## magnesium tin nitride (MgSnN$_2$) (P$\bar{6}$m2, hexagonal), lattice fixed to that of MgGeN$_2$
WC results
calculated direct band gap: 0.662 eV
observed: unstrained MgSnN2 (alloy, Fm-3m): band gap = 2.3 eV

## M'-YTaO4 (P2/c), -1.2% biaxial strain in the (010) plane
HSE06@PBE results
calculated VBM–CBM gap: 5.93 eV
observed: YTaO4 (P2/c): optical gap = 5.1 eV (at an unstated temperature, from absorption and luminescence, on a powder)

## AgMo (R$\bar{3}$m, rhombohedral)
MACE-MPA-0 (machine-learned potential) results
compression modulus: 149 GPa

## WTa$_2$CN$_2$ (Amm2, orthorhombic)
r2SCAN+rVV10 results
density of states within about 0.2 eV of the Fermi energy: 0.124 states/eV per atom

## EuY2Pt3Ge3 (Imm2)
PBE+U results
average volume per atom: 20.3 A^3/atom

## RuNbO4 (Cmmm)
AM05 results
density of states within about 0.2 eV of the Fermi energy: 0.642 states/eV per atom
spin polarization around the Fermi energy: -40.70 %
maximum site-projected spin moment: 0.716 Bohr magnetons

## chalcopyrite silver aluminium diselenide
PBE+D3(BJ) results
lowest zone-center optical phonon frequency (negative if imaginary): 19.43 cm^-1

## cubic CsPbBr3 (Pm-3m)
MACE-MPA-0 (machine-learned potential) results
average volume per atom: 43.5 A^3/atom
observed: volume = 40.45 Å³/atom (diffraction)

## TlSbO$_3$ (R$\bar{3}$, rhombohedral)
DFT-PBE results
calculated direct band gap: 2.552 eV

## MoWS$_3$Se (R3m, rhombohedral), ε$_{biax}$ = -3% in the (0001) plane
rev-vdW-DF2 results
strain perpendicular to the (0001) plane: 1.862 %

## SnSi$_3$ (R3m, rhombohedral)
AM05 results
average volume per atom: 23.7 A^3/atom

## CrNaK$_3$Cl$_6$ (R$\bar{3}$m, rhombohedral), at a pressure of 8 GPa
DFT-HSE06 results
remark: doubtful: the run may have ended in a false, metastable or unconverged electronic or spin state
maximum site-projected spin moment: 3.799 Bohr magnetons

## α-cristobalite SiO2 (P41212)
rigid-ion Morse (force field) results
relative energy vs. the P6222 polymorph: 46.20 meV atom⁻¹

## Ti$_2$SSe$_3$, sheet, lattice fixed to that of Sn$_2$SSe$_3$
DFT-PBEsol results
harmonic average of the effective mass of holes over crystal directions: 0.241 m_e

## InLi (Fd$\bar{3}$m, cubic)
DFT-PBEsol results
average volume per atom: 19.8 A^3/atom
observed: volume = 19.53 Å³/atom (diffraction)

## defect chalcopyrite ZnGa2S4 (I-4), +2% biaxial strain in the (001) plane, other dimensions held
DFT-r2SCAN results
calculated VBM–CBM gap: 2.74 eV

## WHfCAl (R3m)
MACE-MPA-0 (machine-learned potential) results
E$_f$: -0.37 eV atom⁻¹

## AlCuBe$_4$ (F$\bar{4}$3m, cubic), ε$_{biax}$ = -1.5% in the (110) plane
CHGNet 0.3.0 (machine-learned potential) results
average volume per atom: 9.5 A^3/atom

## NaLaHf2O6 (I-42m)
DFT-PBEsol results
average volume per atom: 13.2 A^3/atom

## AgHoS$_2$ (I4$_1$/amd, tetragonal), lattice fixed to that of HoAgSe$_2$
DFT-PBEsol results
calculated VBM–CBM gap: 0.00 eV

## Mn$_4$BaO$_8$ (R$\bar{3}$m, rhombohedral)
SevenNet-l3i5 (machine-learned potential) results
remark: without LO-TO splitting
maximum zone-center phonon frequency (no LO-TO splitting): 558 cm^-1

## silver chromium disulfide (AgCrS$_2$) (P$\bar{3}$m1, trigonal)
DFT-r2SCAN results
magnetic moment: 0.75 μ_B/atom

## rock-salt NaBr (Fm-3m)
AM05 results
Debye temperature Θ$_D$ from the average sound velocity: 208.7 K
observed: Debye temperature = 225 K (from elastic constants at 4.2 K)

## fcc molybdenum
SCAN results
density of states within about 0.2 eV of the Fermi energy: 1.167 states/eV per atom
mean Fermi velocity ⟨v$_F$⟩: 5.673 10⁵ m/s

## Nb$_2$SC MAX phase
DFT-PBEsol results
lattice parameter along the a axis: 3.265 Å
lattice constant c: 11.55 Å
D$_{calc}$: 7.162 g/cm³
mean NN distance: 2.288 Å
observed: a = 3.279, c = 11.49 Å (293 K, powder XRD)

## Al$_{10}$CrW (P312, trigonal)
SevenNet-l3i5 (machine-learned potential) results
remark: without LO-TO splitting
maximum zone-center phonon frequency (no LO-TO splitting): 362 cm^-1

## LiCsH$_4$SO$_5$ (Cm, monoclinic), biaxially strained by +3% in the (001) plane, cell otherwise fixed
DFT-PBE results
lowest zone-center optical phonon frequency (negative if imaginary): 32.17 cm^-1
mean electronic dielectric constant ε$_∞$: 2.356
long-wavelength index of refraction (isotropic average): 1.535

## hcp elemental iron (P6$_3$/mmc, hexagonal)
MEAM (force field) results
elastic stiffness constant C$_{44}$: 44.19 GPa
polycrystalline Poisson's ratio ν (Hill average): 0.377
polycrystalline longitudinal sound velocity: 5.473 km/s
polycrystalline shear wave velocity: 2.436 km/s
Debye temperature Θ$_D$ from the average sound velocity: 359.8 K
observed: Fe (Im-3m): longitudinal speed of sound = 5.85 km/s (293 K, isotropic solid), transverse speed of sound = 3.24 km/s (polycrystal, 295 K); Fe (phase not stated): Debye temperature = 470 K (mostly from low-temperature calorimetry); Fe (α, bcc, Im-3m): Poisson's ratio = 0.29

## Sb$_2$Sn$_2$O$_7$ (Fd$\bar{3}$m, cubic)
HSE06@PBE results
calculated VBM–CBM gap: 3.10 eV

## rock-salt lithium chloride
WC results
effective mass of electrons: 0.46 m_e

## CdCl2-type nickelous chloride (R$\bar{3}$m, rhombohedral)
PET-OMat-S+D3(BJ) (machine-learned potential) results
remark: without LO-TO splitting
maximum zone-center phonon frequency (no LO-TO splitting): 262 cm^-1

## Sn$_4$CuAs$_3$ (P$\bar{6}$m2, hexagonal), lattice fixed to that of CuCd$_4$As$_3$
PBE+D3 results
density of states within about 0.2 eV of the Fermi energy: 0.505 states/eV per atom